* Bi₂GeTe₄ (space group R3̄m), compare: mixture: RPBE band gap in RPBE 0.96 eV; vs lab value: band gap 0.2 eV